Simulation summary

formula  space group  system  measured  method  result
h-BN  P63/mmc  +2% biaxial strain in the (0001) plane  -  LDA  average electron effective mass 0.51 m_0
monoclinic Ta2HfW2C5  C2/m  -  -  r²SCAN  ρ 14.51 g/cm³; mean nearest-neighbour distance 2.177 angstrom; lattice constant a 10.51 angstrom; b 3.141 angstrom; c-axis lattice parameter 7.712 angstrom; angle between the a and c axes of the conventional cell 119.5 deg
orthorhombic WO3 (tungstic oxide)  Cmcm  +2.4% [001] uniaxial strain  unstrained WO3 (P21/c): volume 13.22 Å³/atom (diffraction)  PBE  mean atomic volume 14.5 A^3/atom
tetragonal CuFe7C2  P4/mmm  -  -  PBEsol  theoretical band gap 0.00 eV
orthorhombic Sn2S3Se  Imm2  biaxially strained by -0.75% in the (001) plane  -  PBE+D3(BJ)  strain energy Es 0.607 meV atom⁻¹; mean in-plane stress σ∥ (positive = tensile) -0.536 GPa
trigonal Mg4SnSiO8  P3m1  in the unit cell of Mg4GeSiO8  -  r²SCAN  theoretical smallest direct gap 3.972 eV
monoclinic AlGa5P6  Cm  -  -  GFN1-xTB (tight binding)  mean atomic volume 22.3 A^3/atom
monoclinic InVAs2I2  Cm  -  -  SCAN  magnetic moment per atom 0.17 Bohr magnetons per atom